Calculated properties

## tetragonal KNaEuNbO5 (P4/nmm), (100) surface, 11.3 Å film
HSE06 results
maximum local spin moment: 6.000 μB

## CsCl-type ScCo, (110) surface, 10.9 Å film
HSE06 results
maximum local spin moment: 1.642 μB

## hexagonal LaZn3N3 (P6_3/mmc), neutral N vacancy (VN) (3-fold site), 42-atom cell
r2SCAN results
maximum local spin moment: 0.140 μB

## trigonal Na3MoCl6 (P-31c)
PBEsol results
maximum local spin moment: 2.152 μB

## trigonal Ba3Ti2MnO9 (P-3m1)
AM05 results
maximum local spin moment: 2.617 μB

## SrBPO5 (P3121), neutral H interstitial, 24-atom cell
PBEsol results
remark: doubtful: differences from other cells or methods may come from unequal k-meshes, smearings or other settings
maximum local spin moment: 0.637 μB

## trigonal Mo4S7Te (P3m1), neutral Mo vacancy (VMo) (site 4 of 4), 36-atom cell
LDA results
maximum local spin moment: 0.000 μB

## tetragonal Sr2Cu2SSeF2 (P4mm), neutral antisite Cu on the Se sublattice (CuSe), 32-atom cell
r2SCAN results
maximum local spin moment: 0.064 μB

## monoclinic Sc15SnO24 (C2)
MGGAC results
maximum local spin moment: 0.409 μB

## monoclinic Li2MgIrO4 (P2/m)
HSEsol results
maximum local spin moment: 0.683 μB

## tetragonal SrCu2B2O6 (I4/mcm)
N12 results
remark: not the ground state
maximum local spin moment: 0.547 μB

## cubic Ca6TiO8 (Fm-3m), substitutional N on the O site (NO) (5-fold site), 6.25% N
HSE06 results
remark: doubtful: two programs disagree under PBEsol
maximum local spin moment: 0.559 μB

## rhombohedral K5AuBi2 (R-3m), neutral K vacancy (VK) (next to 6 Bi and 8 K), 32-atom cell
optPBE-vdW results
maximum local spin moment: 0.057 μB

## Na4NpO5 (I4/m), neutral Np-on-Na antisite, 30-atom cell
PBEsol results
remark: doubtful
maximum local spin moment: 2.321 μB

## tetragonal Ca2CuFeO3S (P4/nmm)
HISS results
maximum local spin moment: 4.090 μB
measured: Ca2CuFeO3S (P-42m): ordered moment 3.78 μB (for Fe, 8 K, neutron powder diffraction)

## tetragonal Sr2MnGe2O7 (P-42_1m)
r2SCAN results
maximum local spin moment: 4.189 μB
measured: ordered moment 3.99 μB (for Mn, 2.5 K, neutron powder diffraction)